Formula; Space group; System; experiment; Functional; Result
W3MoO12; P4mm, no. 99; -; -; DFT-PBEsol; "length of lattice vector a 7.525 Å; c 3.937 Å; density 6.252 g/cm^3; mean distance to the closest neighbouring atom 1.826 Å"
BiCuSeO; P4/nmm, no. 129; P = 16 GPa; "BiCuSeO (P4/nmm) at ambient pressure: density = 8.9 g/cm³ (298 K, theoretical density from unit cell); BiCuSeO (tetragonal ZrCuSiAs type, P4/nmm) at ambient pressure: a = 3.927, c = 8.928 Å (ceramic, 300 K, powder XRD)"; DFT-PBE; "length of lattice vector a 3.836 Å; c 8.334 Å; density 9.954 g/cm^3; mean distance to the closest neighbouring atom 2.364 Å; shortest Cu–neighbor distance in the first coordination shell 2.436 Å; longest Cu bond length in the first coordination shell 2.712 Å"
SrMnSbF; P4/nmm, no. 129; +1.5% [001] uniaxial strain; -; DFT-PBEsol; "length of lattice vector a 4.189 Å; c 9.508 Å; density 5.641 g/cm^3; mean distance to the closest neighbouring atom 2.574 Å; shortest Mn–neighbor distance in the first coordination shell 2.657 Å; longest Mn bond length in the first coordination shell 2.962 Å"
Ta3Nb5N8; P3m1; -; -; DFT-r2SCAN; "length of lattice vector a 2.948 Å; c 23.05 Å; density 10.71 g/cm^3; mean distance to the closest neighbouring atom 2.227 Å; shortest Ta–neighbor distance in the first coordination shell 2.222 Å; longest Ta bond length in the first coordination shell 2.233 Å"
TaNbS5; Imma, no. 74; P = 0.5 GPa; -; DFT-PBE; "length of lattice vector a 4.832 Å; cell parameter along the b axis 9.475 Å; c 15.12 Å; density 4.167 g/cm^3; mean distance to the closest neighbouring atom 2.342 Å; shortest Ta–neighbor distance in the first coordination shell 2.223 Å"
GdYGe2; Amm2, no. 38; +0.5% equibiaxial strain in (100); -; DFT-PBEsol; "length of lattice vector a 3.908 Å; cell parameter along the b axis 4.295 Å; c 10.72 Å; density 7.227 g/cm^3; mean distance to the closest neighbouring atom 2.807 Å; shortest Gd–neighbor distance in the first coordination shell 2.964 Å"
PtNi4; R-3m, no. 166; -1% equibiaxial strain in (0001); -; DFT-PBE; "length of lattice vector a 2.588 Å; c 31.05 Å; density 11.89 g/cm^3; mean distance to the closest neighbouring atom 2.493 Å; shortest Pt–neighbor distance in the first coordination shell 2.587 Å; longest Pt bond length in the first coordination shell 2.674 Å"
Hf2Zr2N3; R3m, no. 160; +0.8% equibiaxial strain in (0001); -; DFT-PBE; "length of lattice vector a 3.246 Å; c 31.79 Å; density 9.984 g/cm^3; mean distance to the closest neighbouring atom 2.271 Å; shortest Hf–neighbor distance in the first coordination shell 2.246 Å; longest Hf bond length in the first coordination shell 2.304 Å"
Ag2In2SeTe3; P1, no. 1; -; -; DFT-PBEsol; "length of lattice vector a 6.332 Å; cell parameter along the b axis 6.356 Å; c 7.680 Å; density 5.975 g/cm^3; mean distance to the closest neighbouring atom 2.669 Å"
Ir2PtNiSi4; Pm, no. 6; -; -; DFT-PBE; "length of lattice vector a 5.416 Å; cell parameter along the b axis 3.499 Å; c 6.012 Å; density 10.94 g/cm^3; mean distance to the closest neighbouring atom 2.394 Å; β angle of the conventional unit cell 90.17 °"
Cd5S2SeTe2; I-4m2, no. 119; +2.4% [001] uniaxial strain; -; DFT-PBE; "length of lattice vector a 4.405 Å; c 31.83 Å; density 5.165 g/cm^3; mean distance to the closest neighbouring atom 2.690 Å; shortest Te–neighbor distance in the first coordination shell 2.838 Å; longest Te bond length in the first coordination shell 2.840 Å"
MnPS3; C2/m; -3% biaxial strain in the (001) plane; MnPS3 (C2/m): a = 6.077, b = 10.524, c = 6.796 Å (on the paper's own axes); rev-vdW-DF2; "length of lattice vector a 5.814 Å; cell parameter along the b axis 10.08 Å; c 6.753 Å; density 3.184 g/cm^3; mean distance to the closest neighbouring atom 2.131 Å; shortest S–neighbor distance in the first coordination shell 2.030 Å"
Cu4Al3; C2/m, no. 12; +1% equibiaxial strain in (001); unstrained Cu4Al3 (ζ): density = 5.6 g/cm³; DFT-r2SCAN; "length of lattice vector a 8.574 Å; cell parameter along the b axis 2.766 Å; c 7.601 Å; density 6.180 g/cm^3; mean distance to the closest neighbouring atom 2.549 Å; shortest Cu–neighbor distance in the first coordination shell 2.523 Å"
GeSnO2; P4mm, no. 99; P = 2 GPa; -; PBE+D3(BJ); "length of lattice vector a 3.690 Å; c 4.409 Å; density 6.180 g/cm^3; mean distance to the closest neighbouring atom 2.121 Å; mean distance between the germanium site and the 4 closest atoms 2.090 Å"
TaNbP2; Imm2; +0.5% biaxial strain in the (010) plane; -; DFT (LDA); "length of lattice vector a 3.311 Å; cell parameter along the b axis 3.294 Å; c 11.30 Å; density 9.046 g/cm^3; mean distance to the closest neighbouring atom 2.509 Å; shortest Nb–neighbor distance in the first coordination shell 2.511 Å"
LuTiFe11C; Imm2; -; -; DFT-PBE; "length of lattice vector a 4.766 Å; cell parameter along the b axis 8.525 Å; c 8.470 Å"